Within hybrid DFT (HSE06), RuNi in P-3m1 is found to have an electronic density of states near the Fermi level (within about 0.2 eV) of 0.636 states/eV per atom and an average Fermi velocity of 4.939 10⁵ m/s.

Within HSE06+BSE, ZnAl2O4 spinel in Fd-3m (-1.5% uniaxial strain along [111]) is found to have a refractive index at 589 nm including excitonic effects of 1.830. In experiments on unstrained ZnAl2O4 (gahnite, Fd-3m), the refractive index is 1.8 (at 589 nm, approximate value).

Within hybrid DFT (HSE06), CdSnSiO5 in C2/c is found to have a calculated band gap of 4.2 eV.

Mn3CrRu4 in Im-3m was studied in DFT-PBEsol, where its electronic density of states near the Fermi level (within about 0.2 eV) equals 0.830 states/eV per atom, its spin polarisation near the Fermi level equals 36.73 %, its shear modulus (VRH average) equals 108.4 GPa, its E_VRH equals 284.3 GPa, its elastic stiffness constant C11 equals 332.2 GPa and its elastic stiffness constant C12 equals 211.8 GPa.

Within rVV10, Sc2AsPSe8 in P1 is found to have a calculated band gap of 0.2 eV.

Within r2SCAN+D3(BJ), Al2InGaPSb3 in Amm2 is found to have a calculated band gap of 0.0 eV.

Within DFT (LDA), 4H hexagonal Ag (uniaxial [11-20] strain of -1.2%) is found to have a calculated band gap of 0.0 eV. Measurements on unstrained Ag (Fm-3m) find a band gap of 0 eV (a metal, no gap).

Fe3CoNi in Cmcm was studied in DFT (r2SCAN), where its B0 equals 192 GPa.

Within DFT (r2SCAN), W2MoSi2C5 in P3m1 is found to have an atomic volume of 12 Å³ per atom.

ZnIn2SnO6 in R3 was studied in v2-sregTM, where its calculated Eg^dir equals 1.572 eV.

L12 FePd3 in Pm-3m was studied in MACE-MPA-0 (machine-learned potential), where its lowest Γ-point phonon frequency excluding acoustic modes (imaginary reported as negative) equals 130.5 cm-1.

rhombohedral WS2 was studied in rev-vdW-DF2, where its calculated band gap equals 1.0 eV. Experiment gives it an optical gap of 2.07 eV (3R).

AuIn2SnBi in P3m1 was studied in rVV10, where its heat of formation equals 0.0 eV per atom.

BaAg2PtAu in I4mm was studied in hybrid DFT (HSE06) (remark: without LO-TO splitting), where its highest optical phonon frequency at Γ equals 146 cm-1.

Ca4Mn4Sn3Ge in I4mm was studied in HSEsol (remark: not the ground state), where its electronic density of states near the Fermi level (within about 0.4 eV) equals 0.314 states/eV per atom, its spin polarisation near the Fermi level equals -39.68 % and its largest single-site spin moment (m_max) equals 4.481 Bohr magnetons.

YWO4 in Cmmm (-1% equibiaxial strain in (001)) was studied in PET-OMAD-S (machine-learned potential), where its atomic volume equals 13 Å³ per atom.